* Ta2SnSe4 (Imm2, #44), +2.4% equibiaxial strain in (100): r2SCAN electronic density of states near the Fermi level (within about 0.2 eV) 0.363 states/eV per atom, strain-induced change in total energy 8.173 meV atom⁻¹, average in-plane stress (tensile positive) 2.264 GPa
* Fe5Pt3 (P4/mmm, #123): WC electronic density of states near the Fermi level (within about 0.2 eV) 1.048 states/eV per atom, DOS spin polarization near EF -44.98 %, maximum local spin moment 2.737 Bohr magnetons
* B2 CuTi: r2SCAN electronic density of states near the Fermi level (within about 0.2 eV) 0.554 states/eV per atom, average Fermi velocity 3.999 10⁵ m/s, DOS spin polarization near EF -11.57 %, maximum local spin moment 0.663 Bohr magnetons
* Sc2InSe (R-3m, #166), uniaxial strain ∥ [11-20]: +3%: r2SCAN electronic density of states near the Fermi level (within about 0.2 eV) 0.523 states/eV per atom, average Fermi velocity 4.074 10⁵ m/s, strain-induced change in total energy 4.071 meV atom⁻¹, longitudinal stress in uniaxial tension (+) or compression (−) 1.931 GPa
* Rh5Co (P-3m1): PBEsol electronic density of states near the Fermi level (within about 0.2 eV) 1.281 states/eV per atom, DOS spin polarization near EF -6.80 %, maximum local spin moment 1.676 Bohr magnetons
* ε-NbN (P6_3/mmc, #194): r²SCAN-L electronic density of states near the Fermi level (within about 0.2 eV) 0.612 states/eV per atom
* Ru2CoSn (F-43m, #216), fixed Fe2CoSn cell: PBEsol electronic density of states near the Fermi level (within about 0.2 eV) 1.425 states/eV per atom, average Fermi velocity 1.871 10⁵ m/s, maximum local spin moment 1.230 Bohr magnetons
* Mn2IrRu2PtAl2 (P-4m2, #115): PBEsol+SOC electronic density of states near the Fermi level (within about 0.2 eV) 0.657 states/eV per atom, maximum local spin moment 3.163 Bohr magnetons, maximum on-site orbital magnetic moment (absolute value) 0.063 Bohr magnetons
* Sc2Ir3PdSi4 (P-4m2, #115): vdW-DF3-opt2 electronic density of states near the Fermi level (within about 0.2 eV) 0.424 states/eV per atom
* NbPt (Pm-3m, #221): rSCAN electronic density of states near the Fermi level (within about 0.2 eV) 1.461 states/eV per atom, average Fermi velocity 4.521 10⁵ m/s
* AuPd2CoSn2 (P3m1, #156): HSE06 electronic density of states near the Fermi level (within about 0.2 eV) 0.418 states/eV per atom
* UPSe (P4/nmm), +0.8% uniaxial strain along [001]: LDA electronic density of states near the Fermi level (within about 0.2 eV) 2.099 states/eV per atom, DOS spin polarization near EF 74.77 %, maximum local spin moment 1.858 Bohr magnetons [measured: unstrained UPSe (P4/nmm): ordered moment = 1.35 μB (for U, 4 K, neutron powder diffraction)]
* IrRhIn4 (P4/mmm, #123): r2SCAN electronic density of states near the Fermi level (within about 0.2 eV) 0.502 states/eV per atom
* rutile RuO2: WC electronic density of states near the Fermi level (within about 0.2 eV) 0.601 states/eV per atom
* CsReCl6 (R-3m, #166), pressure: 2 GPa: LDA electronic density of states near the Fermi level (within about 0.2 eV) 0.612 states/eV per atom, DOS spin polarization near EF 77.67 %, maximum local spin moment 1.434 Bohr magnetons
* Mo3Ru3AgAl (Pmm2, #25), +4.5% [010]/[001] shear strain: r²SCAN+rVV10 electronic density of states near the Fermi level (within about 0.2 eV) 0.884 states/eV per atom, strain-induced change in total energy 4.743 meV atom⁻¹, shearing stress (τ) 2.216 GPa